Mg3Zn3SSe5 (#156) | PET-OMAD-S (machine-learned potential) | elastic stiffness coefficient c44 13.03 GPa | polycrystalline Poisson's ratio ν (Hill average) 0.350 | longitudinal wave velocity of the polycrystalline aggregate 4.360 km s⁻¹ | polycrystalline transverse sound velocity 2.095 km s⁻¹ | Debye temperature from elastic constants 244.4 K
Sn2GeSiO8 (#82) | DFT-PBEsol | elastic stiffness coefficient c44 37.89 GPa | polycrystalline Poisson's ratio ν (Hill average) 0.368 | longitudinal wave velocity of the polycrystalline aggregate 6.561 km s⁻¹ | polycrystalline transverse sound velocity 2.997 km s⁻¹ | Debye temperature from elastic constants 465.4 K
Fe3HgC (#221) | DFT-PBE | elastic stiffness coefficient c44 46.75 GPa | largest local magnetic moment (spin contribution) 2.206 Bohr magnetons
PrMn2Ge2C (P4/mmm) | MACE-MPA-0 (machine-learned potential) | elastic stiffness coefficient c44 62.22 GPa
GaAl2AsSb2 (#156) | SevenNet-0 (machine-learned potential) | elastic stiffness coefficient c44 17.58 GPa
ScNbCo2Sn2 (#160) | PET-OMat-S (machine-learned potential) | elastic stiffness coefficient c44 54.31 GPa | polycrystalline Poisson's ratio ν (Hill average) 0.342 | longitudinal wave velocity of the polycrystalline aggregate 4.770 km s⁻¹ | polycrystalline transverse sound velocity 2.335 km s⁻¹ | Debye temperature from elastic constants 294.6 K
In2Al4AsPSb4 (#156) | PET-OMAD-S+D3(BJ) (machine-learned potential) | elastic stiffness coefficient c44 20.54 GPa | polycrystalline Poisson's ratio ν (Hill average) 0.316 | Vickers hardness predicted by an empirical model 3.538 GPa | longitudinal wave velocity of the polycrystalline aggregate 4.288 km s⁻¹ | polycrystalline transverse sound velocity 2.224 km s⁻¹ | Debye temperature from elastic constants 246.5 K
rock salt hafnium mononitride (#225) | DFT (LDA) | elastic stiffness coefficient c44 126.8 GPa | polycrystalline Poisson's ratio ν (Hill average) 0.259 | longitudinal wave velocity of the polycrystalline aggregate 6.143 km s⁻¹ | polycrystalline transverse sound velocity 3.506 km s⁻¹ | Debye temperature from elastic constants 519.3 K; vs expt.: C44 = 150 GPa (295 K, neutron scattering), Poisson's ratio = 0.25 (cubic), Debye temperature = 421 K (B1, calorimetric, computed per mole of metal atoms, not per mole of all atoms, low-temperature specific heat)
chalcopyrite cadmium tin diarsenide (#122) | DFT-PBEsol | elastic stiffness coefficient c44 32.33 GPa | polycrystalline Poisson's ratio ν (Hill average) 0.310 | longitudinal wave velocity of the polycrystalline aggregate 3.917 km s⁻¹ | polycrystalline transverse sound velocity 2.053 km s⁻¹ | Debye temperature from elastic constants 225.1 K; vs expt.: transverse speed of sound = 2.06 km/s, Debye temperature = 234 K (from lattice thermal conductivity and specific heat near 4 K)
ScInN2 (#156) | PET-OMAD-S (machine-learned potential) | elastic stiffness coefficient c44 43.89 GPa | polycrystalline Poisson's ratio ν (Hill average) 0.349 | longitudinal wave velocity of the polycrystalline aggregate 6.185 km s⁻¹ | polycrystalline transverse sound velocity 2.979 km s⁻¹ | Debye temperature from elastic constants 406.4 K
chalcopyrite magnesium germanium diarsenide | MACE-MPA-0 (machine-learned potential) | elastic stiffness coefficient c44 29.20 GPa | polycrystalline Poisson's ratio ν (Hill average) 0.341 | longitudinal wave velocity of the polycrystalline aggregate 4.553 km s⁻¹ | polycrystalline transverse sound velocity 2.236 km s⁻¹ | Debye temperature from elastic constants 253.5 K
Ta2W3CN4 (P3m1) | PET-OMat-S (machine-learned potential) | elastic stiffness coefficient c44 153.1 GPa | polycrystalline Poisson's ratio ν (Hill average) 0.273 | longitudinal wave velocity of the polycrystalline aggregate 6.244 km s⁻¹ | polycrystalline transverse sound velocity 3.488 km s⁻¹ | Debye temperature from elastic constants 524.9 K